Compound; Symmetry; Case; Method; Remark; Result; measured
Hf2ZrO; Cc; -; r2SCAN meta-GGA; -; "theoretical density 11.10 g/cm³; decomposition energy ΔEd (compound minus competing phases) 1 meV/atom; electronic density of states at the Fermi level N(EF) 0.27 per eV per atom"; -
La3Mn4Sn4; Immm; (121) surface; r2SCAN meta-GGA; -; surface energy per unit area 0.91 J m-2; -
Ag8Se; I4/mmm; (101) surface; r2SCAN+rVV10; -; surface energy per unit area 0.95 J m-2; -
Ga2GeS; I-42d; -; HSE06 hybrid DFT; -; ΔEf -0.36 eV atom⁻¹; -
GaAlP2; P-4m2; -; r2SCAN+rVV10; -; largest principal value of the r2SCAN BTE lattice thermal conductivity tensor at room temperature 58.17 W/m-K; -
GdY3V4O16; C222; -; r2SCAN+U; -; "phonon mean free path at 50% cumulative lattice thermal conductivity at room temperature (BTE, r2SCAN+U) 32.9 nm; relative weight of four-phonon processes in the scattering of heat-conducting phonons at room temperature (r2SCAN+U Boltzmann transport) 7.3 %"; -
FeIn3; P42/mnm; no spin; r2SCAN meta-GGA; -; computed minimum direct band gap 0.59 eV; -
RbZnBr3; Cmc2_1; start: r²SCAN; G₀W₀@r2SCAN; -; "lowest direct r2SCAN+G0W0 bandgap 6.16 eV; minimum direct gap minus fundamental gap from G0W0 on top of r2SCAN 0.00 eV"; -
PbGe(BO3)2; R-3; -; r2SCAN meta-GGA; -; "theoretical density 5.98 g/cm³; decomposition energy ΔEd (compound minus competing phases) 26 meV/atom; energy of cohesion 5.73 eV atom⁻¹"; -
HoFe2Al; P6_3/mmc; -; r2SCAN meta-GGA; -; "theoretical density 7.78 g/cm³; decomposition energy ΔEd (compound minus competing phases) 36 meV/atom; electronic density of states at the Fermi level N(EF) 0.76 per eV per atom"; -
calcium-ferrite-type CaGa2O4; Pnma; (011) surface; r2SCAN+rVV10; -; surface energy per unit area 1.76 J m-2; -
PuIn5; Cmmm; -; r2SCAN, from the optical spectrum; -; Drude plasma frequency 3.32 eV; -
hexagonal TaSi2; -; (20-21) surface; r2SCAN meta-GGA; -; work function Φ 4.43 eV; TaSi2 (P6222): work function 4.71 eV (298 K)
Co7Pd6; R-3m; -; r2SCAN+DMFT at 600 K with a fixed double counting, paramagnetic, with an assumed rate for phonons; -; ρ_DMFT(600 K) 80 uOhm cm; -
CdAlSbTe; R3m; -; r2SCAN meta-GGA; -; r2SCAN-calculated ε_inf 9.05; -
Ca3ZnO; Imma; (010) surface; r2SCAN meta-GGA; -; surface energy per unit area 0.64 J m-2; -
Li3YMg4; P4/mmm; -; r2SCAN meta-GGA; -; e-ph-limited resistivity at room temperature, minimised over current direction 14.01 uOhm cm; -
alumotantite (AlTaO4); -; -; r2SCANh; -; atomic volume 9.9 Å³/atom; volume 10.06 Å³/atom (diffraction)
Ni2FeO4; Fd-3m; -; r2SCAN meta-GGA; -; ΔEf -1.36 eV atom⁻¹; -
SnV3O9; Cc; -; r2SCAN+U; -; computed electronic band gap 0.74 eV; -
wollastonite (CaSiO3); P-1; (10-1) surface; r2SCAN meta-GGA; -; surface energy per unit area 0.89 J m-2; -
chalcopyrite CdSiP2; -; (102) surface; r2SCAN meta-GGA; -; surface energy per unit area 0.83 J m-2; -
La2Pt4ZnSi3; P-4m2; -; r2SCAN meta-GGA; -; net magnetic moment μ 0.00 μB/atom; -
PrTl2; Cmmm; (131) surface; r2SCAN meta-GGA; -; work function Φ 3.53 eV; -
NaAlTe2; I4/mcm; -; DD-r2SCANH with spin-orbit coupling; -; computed electronic band gap 2.37 eV; -
Zr3Al3N; Fd-3m; (311) surface; r2SCAN meta-GGA; -; surface energy per unit area 1.86 J m-2; -
calcite-type FeBO3; -; gap: HSE06, wavelength: 221, period: 114, width: 34, height: 172; r2SCAN with the gap of HSE06, with independent particles; -; "refractive index n of the film at 221 nm 2.12; k (film, λ = 221 nm) 1.32"; -
Bi2OSe2; P4/nmm; temperature: 600, carriers: holes, doping: 19; strained cells' stresses (r2SCAN+rVV10); -; longitudinal modulus CL as entered in AMSET 98 GPa; -
KLi2BO3; Pnma; -; r2SCAN+rVV10; -; ΔEf -2.35 eV atom⁻¹; -
AgMg2AlTe4; I-42m; bands: hse06, direction: fastest, kelvin: 300, field: 20, length: 50, deformation: 1.7; ensemble Monte Carlo (on r2SCAN's valleys corrected by HSE06, with an input set by hand); with an input chosen by hand; "peak electron drift velocity 1.28 10⁷ cm/s; field required for 90% of maximum electron velocity 25 kV/cm; field E_peak of maximum electron drift velocity 36 kV/cm; (v_peak − vd(2E_peak))/v_peak for electrons 23 %; drift velocity of electrons in an electric field of 20 kV/cm 1.023 10⁷ cm/s; average electron energy at 20 kV/cm 0.069 eV"; -
YGa6; P4/nbm; (100) surface; r2SCAN meta-GGA; -; surface energy per unit area 0.80 J m-2; -
Nb2B3; Cmcm; (131) surface; r2SCAN meta-GGA; -; surface energy per unit area 2.56 J m-2; -